First-principles data

Compound & Space group & System & Method & V/N [Å^3/atom] & experimental value \\
\hline
hexagonal Co$_6$ZrSiGe$_5$ & P6mm & at 5 GPa & PBE & 12.8 & - \\
cubic yttrium platinum antimonide & F$\bar{4}$3m & - & PBEsol & 23.1 & volume 23.05 Å³/atom (diffraction) \\
pyrochlore Y$_2$Mn$_2$O$_7$ & - & +2% biaxial strain in the (110) plane & PBEsol & 11.2 & unstrained Y2Mn2O7 (Fd-3m): volume 11.06 Å³/atom (298 K, diffraction) \\
orthorhombic ordered CdS$_{0.5}$Te$_{0.5}$ & Pmmn & - & PBEsol & 23.3 & - \\
L12 TiCo$_3$ & Pm$\bar{3}$m & - & AM05 & 11.1 & volume 11.38 Å³/atom (diffraction) \\
tetragonal ordered AlSb$_{0.5}$As$_{0.5}$ & P$\bar{4}$m2 & at 4 GPa & AM05 & 24.9 & - \\
YScGaN3 & P3m1 & - & optB88-vdW & 11.9 & - \\
PtO2 & Fm-3m & - & vdW-DF-cx & 10.4 & - \\
monoclinic IrPt$_2$PdSi$_4$ & Pm & +3% uniaxial strain along [001] & PBE & 15.2 & - \\
trigonal Bi$_5$SbTe$_6$ & P3m1 & -1.5% biaxial strain in the (0001) plane & PBE+D3(BJ) & 32.8 & - \\
GaAlN2 & P3m1 & - & PW91 & 11.3 & - \\
Ti$_2$InC MAX phase & - & +1.5% biaxial strain in the (11-20) plane & PET-OMAD-S (machine-learned potential) & 15.0 & - \\